Computed values

Calculations on Mg2TaN3 [C2/c] (at 600 K) with r²SCAN yield a κ$_{ph}$ of 9.5 W/(m K), a κ$_L$ (isotopically pure) of 9.5 W/(m K), a lattice thermal conductivity of a polycrystal with 100 nm grains of 5.5 W/(m K), a lattice thermal diffusivity of 3.1 mm²/s, an isochoric heat capacity Cv of 3.08 MJ/(m³ K) and a heat-capacity-weighted relative anharmonic linewidth (% of phonon frequency) of 2.8.
Calculations on ZnGa2O4 [Imma] (at 600 K) with r²SCAN yield a κ$_{ph}$ of 8.8 W/(m K), a κ$_L$ (isotopically pure) of 8.9 W/(m K), a lattice thermal conductivity of a polycrystal with 100 nm grains of 5.3 W/(m K), a lattice thermal diffusivity of 2.4 mm²/s, an isochoric heat capacity Cv of 3.75 MJ/(m³ K) and a heat-capacity-weighted relative anharmonic linewidth (% of phonon frequency) of 3.9.
Calculations on schafarzikite-type MnO$_4$Sb$_2$ (at 300 K) with r2SCAN+U yield a κ$_{ph}$ of 2.8 W/(m K), a κ$_L$ (isotopically pure) of 2.8 W/(m K), a lattice thermal conductivity of a polycrystal with 100 nm grains of 2.2 W/(m K), a lattice thermal diffusivity of 1.4 mm²/s, an isochoric heat capacity Cv of 2.04 MJ/(m³ K) and a heat-capacity-weighted relative anharmonic linewidth (% of phonon frequency) of 2.5.
Calculations on monoclinic P$_5$Sb [Cm, #8] (at 300 K) with r2SCAN+rVV10 yield a κ$_{ph}$ of 6.9 W/(m K), a κ$_L$ (isotopically pure) of 6.9 W/(m K), a lattice thermal conductivity of a polycrystal with 100 nm grains of 5.0 W/(m K), a lattice thermal diffusivity of 4.5 mm²/s, an isochoric heat capacity Cv of 1.54 MJ/(m³ K) and a heat-capacity-weighted relative anharmonic linewidth (% of phonon frequency) of 1.0.
Calculations on Sr5Sn2P6 [Pbam] (at 300 K) with r2SCAN+rVV10 yield a lattice thermal conductivity along the a axis of 2.3 W/(m K), a lattice thermal conductivity along the b axis of 2.3 W/(m K) and a phonon thermal conductivity parallel to c of 4.7 W/(m K).
With r²SCAN, we obtain for AgHf2TeO8 [Cmmm] (at 300 K) a κ$_{ph}$ of 13 W/(m K), a κ$_L$ (isotopically pure) of 13 W/(m K), a lattice thermal conductivity of a polycrystal with 100 nm grains of 8.6 W/(m K), a lattice thermal diffusivity of 5.1 mm²/s, an isochoric heat capacity Cv of 2.57 MJ/(m³ K) and a heat-capacity-weighted relative anharmonic linewidth (% of phonon frequency) of 1.4.
With r²SCAN, we obtain for tetragonal aluminum sulfide (at 600 K) a κ$_{ph}$ of 3.2 W/(m K), a κ$_L$ (isotopically pure) of 3.2 W/(m K), a lattice thermal conductivity of a polycrystal with 100 nm grains of 2.4 W/(m K), a lattice thermal diffusivity of 1.5 mm²/s, an isochoric heat capacity Cv of 2.13 MJ/(m³ K) and a heat-capacity-weighted relative anharmonic linewidth (% of phonon frequency) of 3.4.
With r2SCAN+U, we obtain for rhombohedral In$_2$MnO$_6$Ti [R3, #146] (at 300 K) a κ$_{ph}$ of 7.4 W/(m K), a κ$_L$ (isotopically pure) of 7.4 W/(m K), a lattice thermal conductivity of a polycrystal with 100 nm grains of 4.3 W/(m K), a lattice thermal diffusivity of 2.7 mm²/s, an isochoric heat capacity Cv of 2.76 MJ/(m³ K) and a heat-capacity-weighted relative anharmonic linewidth (% of phonon frequency) of 2.3.
Calculations on triclinic copper(II) hexafluorozirconate [P-1, #2] (at 300 K) with r²SCAN yield a lattice thermal conductivity along the a axis of 2.3 W/(m K), a lattice thermal conductivity along the b axis of 1.9 W/(m K) and a phonon thermal conductivity parallel to c of 2.8 W/(m K).
Calculations on monoclinic CoO$_6$RhSr$_2$ [C2/m, #12] (at 300 K) with r2SCAN+U (remark: metallic, and in good metals electrons carry most of the heat; the lattice part leaves out scattering by electrons, so may be too high) yield a κ$_{ph}$ of 3.2 W/(m K), a κ$_L$ (isotopically pure) of 3.2 W/(m K), a lattice thermal conductivity of a polycrystal with 100 nm grains of 2.9 W/(m K), a lattice thermal diffusivity of 1.1 mm²/s, an isochoric heat capacity Cv of 2.86 MJ/(m³ K) and a heat-capacity-weighted relative anharmonic linewidth (% of phonon frequency) of 3.6.
With r2SCAN+rVV10, we obtain for Ag3VSeS3 [R3m] (at 300 K) a lattice thermal conductivity along the a axis of 1.2 W/(m K), a lattice thermal conductivity along the b axis of 1.2 W/(m K) and a phonon thermal conductivity parallel to c of 1.2 W/(m K).
Calculations on Ca(ClO2)2 [Ccce] (at 600 K) with r2SCAN+rVV10 yield a κ$_{ph}$ of 2.1 W/(m K), a κ$_L$ (isotopically pure) of 2.1 W/(m K), a lattice thermal conductivity of a polycrystal with 100 nm grains of 1.9 W/(m K), a lattice thermal diffusivity of 0.76 mm²/s, an isochoric heat capacity Cv of 2.73 MJ/(m³ K) and a heat-capacity-weighted relative anharmonic linewidth (% of phonon frequency) of 5.7.
Calculations on Sr3Ga3TaSi2O14 [P321] (at 300 K) with r²SCAN yield a κ$_{ph}$ of 1.7 W/(m K), a κ$_L$ (isotopically pure) of 1.7 W/(m K), a lattice thermal conductivity of a polycrystal with 100 nm grains of 1.5 W/(m K), a lattice thermal diffusivity of 0.75 mm²/s, an isochoric heat capacity Cv of 2.29 MJ/(m³ K) and a heat-capacity-weighted relative anharmonic linewidth (% of phonon frequency) of 2.9.
With r2SCAN+U+rVV10, we obtain for hexagonal rubidium cobalt trichloride [P6$_3$/mmc, #194] (at 300 K) a κ$_{ph}$ of 1.3 W/(m K), a κ$_L$ (isotopically pure) of 1.3 W/(m K), a lattice thermal conductivity of a polycrystal with 100 nm grains of 1.2 W/(m K), a lattice thermal diffusivity of 0.82 mm²/s, an isochoric heat capacity Cv of 1.60 MJ/(m³ K) and a heat-capacity-weighted relative anharmonic linewidth (% of phonon frequency) of 6.6.
Calculations on tetragonal Cu$_2$GeTe$_4$Zn [I-42m, #121] (at 300 K) with r2SCAN+rVV10 yield a lattice thermal conductivity along the a axis of 11 W/(m K), a lattice thermal conductivity along the b axis of 11 W/(m K) and a phonon thermal conductivity parallel to c of 9.7 W/(m K). Experimentally, it has a thermal conductivity of 3.8 W/(m K) (295 K, less the electrons' part, room-temperature lattice conductivity).
With r²SCAN, we obtain for La3AlO6 [Cmc21] (at 300 K) a κ$_{ph}$ of 3.1 W/(m K), a κ$_L$ (isotopically pure) of 3.1 W/(m K), a lattice thermal conductivity of a polycrystal with 100 nm grains of 2.2 W/(m K), a lattice thermal diffusivity of 1.5 mm²/s, an isochoric heat capacity Cv of 2.14 MJ/(m³ K) and a heat-capacity-weighted relative anharmonic linewidth (% of phonon frequency) of 2.5.